Computed values

1. Mg2CoSn in P6_3/mmc, no. 194, uniaxial strain ∥ [11-20]: +2%: SevenNet-0 (machine-learned potential) (remark: without LO-TO splitting) highest-frequency Γ mode without LO–TO splitting 289 cm⁻¹
2. Lu6N3S2O in C2/m, no. 12: DFT (r2SCAN) (remark: without LO-TO splitting) highest-frequency Γ mode without LO–TO splitting 483 cm⁻¹
3. Ti2InC in P6_3/mmc, no. 194, uniaxial ε_[0001] = -2.25%, ε⊥ = 0: DFT (r2SCAN) (remark: without LO-TO splitting) highest-frequency Γ mode without LO–TO splitting 640 cm⁻¹
4. HfTiSi2O8 in I-4m2, no. 119: DFT (r2SCAN) (remark: without LO-TO splitting) highest-frequency Γ mode without LO–TO splitting 1070 cm⁻¹
5. Sn2GeSiO6 in R3: r2SCAN+rVV10 (remark: without LO-TO splitting) highest-frequency Γ mode without LO–TO splitting 770 cm⁻¹
6. In5GaP5As in P3m1, no. 156, biaxial ε∥ = -2%, (11-20) plane: PET-OMat-S (machine-learned potential) (remark: without LO-TO splitting) highest-frequency Γ mode without LO–TO splitting 352 cm⁻¹
7. Ca3CoC4 in C2/m, -0.5% biaxial strain in the (100) plane: DFT (r2SCAN) (remark: without LO-TO splitting) highest-frequency Γ mode without LO–TO splitting 1647 cm⁻¹
8. Rh5Au in P4/mmm, no. 123, same cell size and shape as Pt5Au: hybrid DFT (HSE06) (remark: without LO-TO splitting) highest-frequency Γ mode without LO–TO splitting 194 cm⁻¹
9. Ni5Al3 in Cmmm, no. 65, biaxial ε∥ = +1%, (010) plane: DFT (PBEsol) (remark: without LO-TO splitting) highest-frequency Γ mode without LO–TO splitting 394 cm⁻¹
10. NbMo3CN3 in P3m1, no. 156: SevenNet-l3i5 (machine-learned potential) (remark: without LO-TO splitting) highest-frequency Γ mode without LO–TO splitting 687 cm⁻¹
11. InGa3P2As2 in P3m1, no. 156, at 4 GPa: vdW-DF2 (remark: without LO-TO splitting) highest-frequency Γ mode without LO–TO splitting 350 cm⁻¹
12. SrBi2O4 in C2/m, no. 12, under biaxial strain of +1.5% in the (100) plane, other dimensions fixed: r2SCAN+D3(BJ) (remark: without LO-TO splitting) highest-frequency Γ mode without LO–TO splitting 681 cm⁻¹
13. ZnIn2Se4 in P-42m, no. 111, under biaxial strain of +2% in the (001) plane, other dimensions fixed: HISS (remark: without LO-TO splitting) highest-frequency Γ mode without LO–TO splitting 214 cm⁻¹
14. ThOHF in R-3m, no. 166: r2SCAN+D3(BJ) (remark: without LO-TO splitting) highest-frequency Γ mode without LO–TO splitting 1431 cm⁻¹
15. Ti3Sn in Pm-3n, no. 223: DFT (PBEsol) (remark: without LO-TO splitting) highest-frequency Γ mode without LO–TO splitting 313 cm⁻¹
16. LaGa2Ge2 in I4/mmm, no. 139: DFT (PBEsol) (remark: without LO-TO splitting) highest-frequency Γ mode without LO–TO splitting 229 cm⁻¹
17. Tl2Ga2AlAs5 in R3m, no. 160, same cell size and shape as Tl2Ga2AlSb5: PET-OMAD-S (machine-learned potential) (remark: without LO-TO splitting) highest-frequency Γ mode without LO–TO splitting 285 cm⁻¹
18. orthorhombic SiS2: r2SCAN+D3(BJ) (remark: without LO-TO splitting) highest-frequency Γ mode without LO–TO splitting 626 cm⁻¹; vs expt.: highest zone-centre phonon = 630 cm⁻¹ (bulk chain structure of edge-sharing tetrahedra, Raman)
19. Na2HgSe2 in I4/mmm, no. 139, biaxial ε∥ = +1.6%, (001) plane: DFT (r2SCAN) (remark: without LO-TO splitting) highest-frequency Γ mode without LO–TO splitting 257 cm⁻¹
20. In4PAsSb2 in Pmm2, no. 25, at 3 GPa: DFT (PBEsol) (remark: without LO-TO splitting) highest-frequency Γ mode without LO–TO splitting 304 cm⁻¹
21. W3Al4 in I4/mmm, no. 139: DFT (r2SCAN) (remark: without LO-TO splitting) highest-frequency Γ mode without LO–TO splitting 358 cm⁻¹
22. BaNi3Ag2 in P6/mmm, no. 191: vdW-DF2 (remark: without LO-TO splitting) highest-frequency Γ mode without LO–TO splitting 215 cm⁻¹
23. Co3Si in P63/mmc: PET-MAD-S 1.6 (machine-learned potential) (remark: without LO-TO splitting) highest-frequency Γ mode without LO–TO splitting 386 cm⁻¹
24. CdZn3Se3Te in Cm, no. 8, uniaxial strain ∥ [001]: -1.5%: DFT (PBEsol) (remark: without LO-TO splitting) highest-frequency Γ mode without LO–TO splitting 203 cm⁻¹
25. YCuMnGe2 in I-4m2, no. 119, uniaxial strain ∥ [110]: -0.75%: MACE-MPA-0 (machine-learned potential) (remark: without LO-TO splitting) highest-frequency Γ mode without LO–TO splitting 224 cm⁻¹
26. Mg2ScPd in F-43m, no. 216: MACE-MPA-0 (machine-learned potential) (remark: without LO-TO splitting) highest-frequency Γ mode without LO–TO splitting 256 cm⁻¹
27. WMoIrCo in Pmmm, no. 47, under biaxial strain of +2.4% in the (001) plane, other dimensions fixed: HISS (remark: without LO-TO splitting) highest-frequency Γ mode without LO–TO splitting 222 cm⁻¹
28. Ta2W in I4/mmm: hybrid DFT (HSE06) (remark: without LO-TO splitting) highest-frequency Γ mode without LO–TO splitting 174 cm⁻¹
29. LiFeF6 in R-3, no. 148, same cell size and shape as LiOsF6: DFT (r2SCAN) (remark: without LO-TO splitting) highest-frequency Γ mode without LO–TO splitting 677 cm⁻¹
30. CdAlGaSe3Te in P1, no. 1, biaxial ε∥ = +1.5%, (100) plane: DFT (PBEsol) (remark: without LO-TO splitting) highest-frequency Γ mode without LO–TO splitting 352 cm⁻¹
31. MnS2 in Pa-3: DFT (r2SCAN) (remark: without LO-TO splitting) highest-frequency Γ mode without LO–TO splitting 376 cm⁻¹; vs expt.: MnS2 (pyrite, Pa-3): highest zone-centre phonon = 480 cm⁻¹ (powder, Raman scattering in diamond anvil cell)
32. SrCa2SSe2 in Immm, no. 71, biaxial ε∥ = -2.4%, (001) plane: DFT (PBEsol) (remark: without LO-TO splitting) highest-frequency Γ mode without LO–TO splitting 256 cm⁻¹